Computed values

Experiment gives LuOs3B2 (P6/mmm) a band gap of 0 eV (a metal, no gap). At the PBE level, LuOs3B2 [P6/mmm, No. 191] shows a calculated band gap of 0.00 eV.
According to LDA (VWN), GeSb2Se4 [R-3m, No. 166] has a calculated band gap of 0.00 eV.
According to PBEsol, SrBi [Cmcm] has a calculated band gap of 0.00 eV.
At the r2SCAN+D3(BJ) level, Ag2I3 [R-3c] (at 8 GPa) shows a calculated band gap of 0.00 eV.
At the HSE06@PBE level, Ga2SiO5 [Pnma, No. 62] shows a calculated band gap of 4.95 eV.
At the PBEsol level, Mn2AuZn [P4/mmm, No. 123] shows a calculated band gap of 0.00 eV.
At the r²SCAN level, ZnHgSeTe [Pmm2, No. 25] (remark: doubtful: so small a gap may close between the k-points) shows a calculated band gap of 0.09 eV.
According to revTPSS, ZrMo3N4 [P-3m1] has a calculated band gap of 0.00 eV.
At the r²SCAN level, disodium disulfide (NaS) [Fm-3m, No. 225] (under 6 GPa) shows a calculated band gap of 0.00 eV.
At the r²SCAN level, Si2O3H2 [R-3, No. 148] (ε_[0001] = +2.4%, uniaxial) shows a calculated band gap of 6.95 eV.
At the PBEsol level, ScTa2V [Pmm2] shows a calculated band gap of 0.00 eV.
At the r²SCAN level, HfTiTa2Si8 [Pm] (-2.4% biaxial strain in the (001) plane) shows a calculated band gap of 0.00 eV.